1. CSi2 (space group P-3m1, trigonal), [11-20] axis strained uniaxially by -0.75%: MACE-MPA-0 (machine-learned potential) mean atomic volume 12.6 Å³ per atom
2. Ge2SeTe (space group Pmn21): r²SCAN+rVV10 mean atomic volume 26.2 Å³ per atom
3. Mg2Zn3O5 (space group I-4m2), at 3 GPa: rigid-ion Morse (force field) mean atomic volume 11.6 Å³ per atom
4. CuP2 (copper diphosphide) (space group P21/c, monoclinic): PET-OMat-S (machine-learned potential) mean atomic volume 16.1 Å³ per atom [lab value: volume = 16.14 Å³/atom (diffraction)]
5. cubic LaAlO3 (space group Pm-3m): r²SCAN+D3(BJ) mean atomic volume 10.8 Å³ per atom [lab value: volume = 11.11 Å³/atom (diffraction)]
6. HfCoNiSi2 (space group I-4m2, tetragonal), biaxial ε∥ = +2.4%, (001) plane: PET-OMat-S (machine-learned potential) mean atomic volume 13.7 Å³ per atom
7. PdCoNi6 (space group P4/mmm, tetragonal): PET-OMat-S (machine-learned potential) mean atomic volume 11.4 Å³ per atom
8. MgCd2Zn3O6 (space group Cm, monoclinic), biaxial ε∥ = +3.6%, (100) plane: MACE-MPA-0+D3(BJ) (machine-learned potential) mean atomic volume 13.8 Å³ per atom
9. AlW2VO8 (space group P2/c, monoclinic): PBE+U mean atomic volume 10.9 Å³ per atom
10. AlInB2Sb4 (space group P-4m2): PET-OMat-S (machine-learned potential) mean atomic volume 25.3 Å³ per atom
11. AlIn2Ga3N6 (space group Cm, monoclinic): PBE mean atomic volume 12.9 Å³ per atom
12. Cd4SnS3Te2 (space group I4mm): SevenNet-0 (machine-learned potential) (remark: doubtful: it relaxed to a cell whose proportions differ from the given one's by over 8%) mean atomic volume 25.8 Å³ per atom
13. Ba2SnTiO6 (space group Fm-3m, cubic), [110] axis strained uniaxially by -2%: rigid-ion Morse (force field) mean atomic volume 13.3 Å³ per atom
14. NaPbZrNbO6 (space group F-43m, cubic): LDA mean atomic volume 13.0 Å³ per atom
15. cubic perovskite strontium titanium oxide, at 10 GPa: PBEsol mean atomic volume 11.3 Å³ per atom [lab value: SrTiO3 (Pm-3m) at ambient pressure: volume = 11.91 Å³/atom (diffraction)]
16. Sr2ZrTiO6 (space group P4/mmm): LDA mean atomic volume 12.6 Å³ per atom
17. Ga4S3Te3 (space group Immm, orthorhombic), at 4 GPa: r2SCAN mean atomic volume 21.0 Å³ per atom
18. Mo2SSe3 (space group Imm2, orthorhombic), biaxial ε∥ = +2%, (010) plane: GFN1-xTB (tight binding) (remark: doubtful: it relaxed to a cell whose proportions differ from the given one's by over 8%) mean atomic volume 20.3 Å³ per atom
19. diamond cubic silicon (space group Fd-3m, cubic): WC mean atomic volume 20.1 Å³ per atom [lab value: volume = 20.02 Å³/atom (diffraction)]
20. WGeSiO6 (space group P2, monoclinic), at 6 GPa: LDA mean atomic volume 13.2 Å³ per atom
21. Cd5Zn3Te8 (space group Cm, monoclinic): PET-MAD-S 1.6 (machine-learned potential) mean atomic volume 32.5 Å³ per atom
22. YTaO4 (yttrium tantalate) (space group P-4m2, tetragonal): PBEsol mean atomic volume 11.2 Å³ per atom [lab value: YTaO4 (P2/c): volume = 12.22 Å³/atom (diffraction)]
23. Eu2Rh3Pb5 (space group Cmc21, orthorhombic): PBE+U mean atomic volume 24.7 Å³ per atom
24. HfZrNbN3 (space group P3m1, trigonal), biaxial ε∥ = +1.6%, (0001) plane: r2SCAN mean atomic volume 11.6 Å³ per atom
25. In2AlAs2Sb (space group P3m1, trigonal): PBEsol mean atomic volume 28.4 Å³ per atom
26. V2ZrTiN4 (space group Pmm2, orthorhombic): PET-OMat-S (machine-learned potential) mean atomic volume 10.0 Å³ per atom
27. MoAs (molybdenum monoarsenide) (space group P63/mmc, hexagonal): PBEsol mean atomic volume 15.9 Å³ per atom
28. Tl2Al2SSe3 (space group P3m1, trigonal): PBE+D3(BJ) mean atomic volume 26.2 Å³ per atom
29. Pb2SnSe3 (space group Immm, orthorhombic): r2SCAN mean atomic volume 28.8 Å³ per atom
30. HfZr3Se8 (space group P1, triclinic): SevenNet-l3i5 (machine-learned potential) mean atomic volume 23.4 Å³ per atom
31. Pb2TeS (space group R-3m, rhombohedral), biaxial ε∥ = -1.5%, (0001) plane: PET-OMat-S (machine-learned potential) mean atomic volume 30.6 Å³ per atom
32. Al2AsSb (space group P4/mmm, tetragonal), at 1 GPa: r2SCAN mean atomic volume 20.8 Å³ per atom